Simulation summary

| formula | symmetry | theory | result | expt. |
|---|---|---|---|---|
| tetragonal SrIF | P4/nmm | r2SCAN | modulus of rigidity 13 GPa; E 31 GPa | - |
| cubic ordered Cs0.5Rb0.5TcCl3 | Fm-3m | HSE06 | calculated energy gap 3.2 eV | - |
| triclinic AgHg2GaF6 | P-1 | HSE06 | calculated energy gap 2.7 eV | - |
| hexagonal HfTaGaC | P63mc | PBE | net magnetization 0.0 Bohr magnetons per atom | - |
| orthorhombic Yb2O3 | Pmma | the free ion's multiplets | effective magnetic moment of the free f ion at 300 K 4.5 Bohr magnetons | - |
| FePdF5 | C2 | r2SCAN+U | E_f -2.1 eV atom⁻¹ | - |
| monoclinic Hf3As4P2S6 | C2/m | HSE06 | calculated smallest direct band-gap energy E_g,dir 1.10 eV | - |
| monoclinic Li4TaO4F | C2/m | r2SCAN | mean atomic volume 9 A^3/atom | - |
| wurtzite-stannite Cu2MnSiSe4 | - | r2SCAN | maximum atomic magnetic moment μ_max 4.27 Bohr magnetons; saturation magnetization 0.00 T; energy of the lowest non-ferromagnetic order relative to the ferromagnetic state -6 meV per magnetic atom | - |
| tetragonal InVCl2F2 | P4/mmm | r2SCAN+U | mean atomic volume 21 A^3/atom | - |
| monoclinic AuPS4 | C2/c | r2SCAN | mean atomic volume 28 A^3/atom | AuPS4 (P-1): volume 26.50 Å³/atom (diffraction) |
| NbBeB | P-6m2 | r2SCAN | ρ 6.20 g/cm3; energy relative to competing phases -71 meV per atom; cohesive energy of the solid 6.19 eV atom⁻¹; N(E_F) 0.08 per eV per atom | - |